SnTiBa₂O₆ (P4mm), -2% biaxial strain parallel to (001) by PET-OMAD-S (machine-learned potential) => volume per atom 13.1 Å3/atom
NbC (P6̄m2) by DFT-PBE => volume per atom 11.6 Å3/atom [experimental value: NbC (Fm-3m): volume = 11.16 Å³/atom (diffraction)]
Ni₃PtGe₂Si₂ (Pm), +4.5% biaxial strain parallel to (001) by SevenNet-0 (machine-learned potential) => volume per atom 14.0 Å3/atom
NbVSe₄ (P6̄m2), +1.6% biaxial strain parallel to (0001) by PBE+D3(BJ) => volume per atom 20.7 Å3/atom
SiSn (F4̄3m) by DFT-PBE => volume per atom 27.9 Å3/atom
AlFe₂Er₂Si₄ (Cmce) by DFT-PBE => volume per atom 15.7 Å3/atom
Al₂BiLaO₆ (P4₂/mcm) by DFT-r2SCAN => volume per atom 10.8 Å3/atom
Ga₂PAs (Ima2) by PET-OMat-S (machine-learned potential) => volume per atom 22.3 Å3/atom
InGaAlN3 (P3m1), +1.2% uniaxial strain along [0001] by MACE-MPA-0 (machine-learned potential) => volume per atom 12.7 Å3/atom
TaNbO₄ (Pmn2₁) by DFT-r2SCAN => volume per atom 11.8 Å3/atom
InAuCs₂Br₆ (Fm3̄m) by SevenNet-0 (machine-learned potential) => volume per atom 35.1 Å3/atom
Ruddlesden-Popper ZrBa₂O₄ by PET-MAD-S 1.6 (machine-learned potential) => volume per atom 16.9 Å3/atom [experimental value: volume = 17.16 Å³/atom (diffraction)]